Computed values

Compound; Space group; Functional; Remark; Magnetic moment per atom [μB/atom]; measured
monoclinic Ge8Se24Si3Zr; C2, monoclinic; r2SCAN+rVV10; -; 0.0; -
tetragonal SbSeU; P4/nmm, tetragonal; r2SCAN meta-GGA; the magnetic order is undecided; 0.9; saturation moment per atom 0.56 μB (5 K, spontaneous moment from easy-axis magnetisation)
cubic silica; I-43m, cubic; r2SCAN meta-GGA; -; 0.0; -
triclinic AlBiO6RhY; P-1, triclinic; r2SCAN meta-GGA; -; 0.0; -
trigonal Ba2O6Os; P-3m1, trigonal; r2SCAN meta-GGA; -; 0.0; -
cubic Ca6OSn2; Fm-3m, cubic; r2SCAN meta-GGA; -; 0.0; -
tetragonal SbSeTa8; P4, tetragonal; r2SCAN meta-GGA; -; 0.0; -
rhombohedral Cu2Ga; R3m, rhombohedral; r2SCAN meta-GGA; -; 0.0; -
triclinic BCa8Mn15P15Si; P1, triclinic; r2SCAN meta-GGA; -; 0.1; -
Ga2SiSe4; I222; r2SCAN+rVV10; -; 0.0; -
monoclinic Cs4Cu2Ga2Mg2S3Se5; C2, monoclinic; HSEsol; -; 0.0; -
rhombohedral gallium molybdate; R-3, rhombohedral; r2SCAN meta-GGA; -; 0.0; -
monoclinic Ba2BiO6Ta; C2/m, monoclinic; r2SCAN meta-GGA; -; 0.0; -
Mg2Ir3Si; P63/mmc; r2SCAN meta-GGA; -; 0.0; -
famatinite-type As4GaIn3; I-42m, tetragonal; HSE06+D3; -; 0.0; -
trigonal Ru4Ti5; P-3m1, trigonal; r2SCAN meta-GGA; -; 0.0; -
SrScZr2N4; R-3m; r2SCAN meta-GGA; -; 0.0; -
monoclinic Al16Gd12La4O47; Pm, monoclinic; r2SCAN meta-GGA; the magnetic order is undecided; 0.4; -
AgCu2PSe4; I-42m; r2SCAN meta-GGA; -; 0.0; -
trigonal Ni10Pt6SiTe31; P3m1, trigonal; r2SCAN meta-GGA; -; 0.0; -
cubic Ba2HfO6Sn; Fm-3m, cubic; r2SCAN+rVV10; -; 0.0; -
Cs2ZnInBi2; Ibam; r2SCAN+rVV10; -; 0.0; -
Ta21Se4S3; Pmm2; r2SCAN meta-GGA; -; 0.0; -
tetragonal AlCuMg2Te4; I-42m, tetragonal; r2SCAN+rVV10; -; 0.0; -
triclinic AsFeLiO3; P1, triclinic; r2SCAN+U; -; 0.0; -
FeSb8(BF4)7F36; Pm; r2SCAN+rVV10; the magnetic order is undecided; 0.1; -
Ba3C11O2; C2/m; r2SCAN meta-GGA; the magnetic order is undecided; 0.0; -
orthorhombic Ge6Hf4Sc3Te; Pmmn, orthorhombic; r2SCAN+rVV10; -; 0.0; -
triclinic Lu3Nb2O12W; P-1, triclinic; r2SCAN meta-GGA; -; 0.0; -
cubic CaGe3Ni; Pm-3n, cubic; r2SCAN meta-GGA; -; 0.0; -
orthorhombic B8PtTa7; Pmmm, orthorhombic; r2SCAN meta-GGA; -; 0.0; -
Ga2SbSe; P-3m1; optB88-vdW; -; 0.0; -